Calculated properties

Ni6GaSi [Fm-3m] by DFT-r2SCAN -> ρ_calc 8.71 g/cm^3, decomposition energy (negative if stable) 8 meV per atom, atomization energy per atom 4.78 eV per atom, DOS at EF 0.65 per eV per atom
BaBi2Nb2O9 [No. 36] by HSEsol -> calculated band gap Eg 3.50 eV; vs expt.: BaBi2Nb2O9 (I4/mmm): band gap 3.2 eV (powder, UV-visible absorption)
(11-1) CaPb2UO6 surface [No. 14] by DFT-r2SCAN -> surface energy per unit area 0.57 J m⁻²
Ag2CdSiTe3Se [Cm] by Boltzmann equation in r2SCAN+rVV10 -> off-diagonal share of the lattice thermal conductivity at 300 K from r2SCAN Boltzmann transport 20.29 %, maximum-to-minimum directional phonon thermal conductivity ratio at 300 K from vdW-corrected r²SCAN 1.38, κ_lat along the lowest-conductivity axis (T = 300 K, r2SCAN+rVV10) 0.44 W/m-K, r2SCAN+vdW average phonon linewidth-to-frequency ratio at 300 K 7.1 %, κl,avg (300 K, phonon BTE, r2SCAN) 0.55 W/m-K